Simulation summary

Ag12SnSb3 (Fmm2) by GAM → D(E) averaged from about 0.4 eV below to about 0.4 eV above EF 0.251 states/eV per atom
Sr3Zn8Ga3 (No. 2), neutral gallium vacancy (VGa) (5-fold site), periodic cell with 28 atoms by DFT (PBEsol) → D(E) averaged from about 0.4 eV below to about 0.4 eV above EF 0.409 states/eV per atom
Ti3NbZn8 (No. 156) by PBEsol+DMFT → maximum dynamically screened moment of a d shell in the paramagnetic state 0.834 μB, largest equal-time local magnetic moment of any d shell 1.882 μB
Ba3CaMg (No. 63), (001) slab, film thickness 12.5 Å by r2SCAN meta-GGA → D(E) averaged from about 0.2 eV below to about 0.2 eV above EF 1.507 states/eV per atom
Mg2Zn4S5Te (No. 143), neutral zinc-on-magnesium antisite (ZnMg) (4-fold site), periodic cell with 36 atoms by r2SCAN meta-GGA → mean outward displacement of first-shell atoms from the defect site -0.084 Å, largest atomic shift in the host crystal 0.086 Å
PtNi3GeSi3 (R3) by DFT-LDA → D(E) averaged from about 0.4 eV below to about 0.4 eV above EF 0.402 states/eV per atom
MnRuCoSi (No. 216), neutral cobalt-on-ruthenium antisite (CoRu), 32-atom supercell, elemental reference states by SevenNet-l3i5 (machine-learned potential) → E_form 0.10 eV
Pd5Au2Cu (No. 139), silver on the palladium site (AgPd) (next to 4 Au and 8 Pd), 1-in-20 replacement by r2SCAN meta-GGA → substitution energy -0.02 eV
Cd5ZnS4Te2 (P3m1), Br substituting for Te (site 2 of 2), 1 in 8 by r²SCAN+rVV10 → substitution energy -0.12 eV
GdPtSi (No. 109) by r2SCAN meta-GGA → magnetic moment per atom 2.44 μ_B/atom
La6Ni2In2SbS13 (No. 143) by HSE06 hybrid DFT (remark: not the ground state) → largest local spin magnetic moment μ_spin 1.554 μB
ZnTe, hafnium on the zinc site (HfZn), with 12.5% hafnium by r2SCAN meta-GGA → M_tot per cell 1.969 μB, largest local spin magnetic moment μ_spin 0.976 μB
Sc4AsTe4 (No. 12), neutral scandium vacancy (VSc) (next to 2 As and 4 Te), periodic cell with 27 atoms by MGGAC → D(E) averaged from about 0.4 eV below to about 0.4 eV above EF 0.050 states/eV per atom
ZrGaAl (No. 62) by MS1 → D(E) averaged from about 0.4 eV below to about 0.4 eV above EF 0.283 states/eV per atom
Hf4SbAs2P (No. 187), (11-20) slab, film thickness 5.6 Å by r2SCAN meta-GGA → D(E) averaged from about 0.2 eV below to about 0.2 eV above EF 0.375 states/eV per atom
CuAl2-type Ta2Ni, indium on the nickel site (InNi), 1-in-8 replacement by DFT-LDA (remark: doubtful: it includes the strain energy of another functional's geometry) → substitution energy 2.20 eV
Sc3HfAl8 (No. 156), neutral scandium vacancy (VSc) (next to 12 Al, 1 Hf and 3 Sc), 36-atom supercell, elemental reference states by r²SCAN+SOC → E_form 2.86 eV
Mg14SiSb (No. 187), neutral oxygen in an interstitial position (O(i)), periodic cell with 32 atoms by r2SCAN meta-GGA → largest atomic shift in the host crystal 0.184 Å
In2Ga2S3Se, germanium on the gallium site (GeGa) (next to 1 In and 3 S) in a sheet, with 25% germanium by r2SCAN meta-GGA → z_max − z_min of the atomic positions 4.995 Å, doped-site bond distance d_avg, averaged over the 4 nearest neighbours 2.506 Å, ΔA_atom/A_atom 2.060 %
Mn2Ge (No. 194), gallium on the manganese site (GaMn) (11-fold site), 1-in-24 replacement by r²SCAN+rVV10 (remark: doubtful: it includes the strain energy of another functional's geometry) → substitution energy 1.14 eV
Rb2ZrCl4Br2 (C2/m), (010) surface, 10.9 Å film by HSE06 hybrid DFT → theoretical bandgap 4.53 eV; vs observed: bulk Rb2ZrCl4Br2 (alloy, Fm-3m): optical gap = 3.78 eV (optical band gap)
Cd2SeTe (No. 6), neutral tellurium vacancy (VTe) (site 1 of 3), periodic cell with 24 atoms by r2SCAN meta-GGA → mean outward displacement of first-shell atoms from the defect site -0.314 Å, largest atomic shift in the host crystal 0.841 Å
HfZrTi6N8 (No. 69) by LAK → D(E) averaged from about 0.4 eV below to about 0.4 eV above EF 0.395 states/eV per atom
Ge11Si (No. 146) by DFT-LDA → theoretical electronic gap between occupied and empty levels 0.000 eV